When BeCaO2 in No. 152 is calculated with DFT-HSE06, the computed band gap is 6.87 eV.
When Ag2RbBr3 in No. 63 is calculated with DFT-HSE06, the computed band gap is 3.18 eV.
We ran DFT-r2SCAN on IrCo in No. 187 and found that its computed band gap is 0.00 eV.
When YBO3 in No. 63 is calculated with DFT-r2SCAN, the computed band gap is 5.88 eV.
We ran DFT-r2SCAN on Sc5O7 in No. 12 and found that its computed band gap is 0.00 eV.
We ran DFT-HSE06 on P2Se5 in No. 43 and found that its computed band gap is 2.56 eV.
When HgAg2GeSe3S in No. 8 is calculated with G0W0 with spin-orbit coupling, the computed band gap is 0.73 eV.
We ran QSGW on CsSnSbTe3 in P21/m and found that its computed band gap is 1.48 eV.
When C14H7O3N2Cl2F in No. 2 is calculated with DFT-HSE06, the computed band gap is 3.25 eV.
When Sr2YOsO6 in P21/c is calculated with DFT-HSE06, the computed band gap is 2.17 eV.
We ran r2SCANh on VMg2N3 in No. 36 and found that its computed band gap is 2.96 eV.
When CoFe4 in No. 87 is calculated with DFT-r2SCAN, the computed band gap is 0.00 eV.
Measurements on ZnS (F-43m) find a band gap of 3.7 eV (295 K, optical transmission). When 15R-ZnS in R3m is calculated with HSE06+D3, the computed band gap is 3.51 eV.
We ran DFT-HSE06 on Na2H5B in No. 160 and found that its computed band gap is 4.74 eV.
When Sn3Pd7Mn2 in No. 139 is calculated with DFT-r2SCAN, the computed band gap is 0.00 eV.
We ran r2SCANh on InScS3 in No. 70 and found that its computed band gap is 2.42 eV.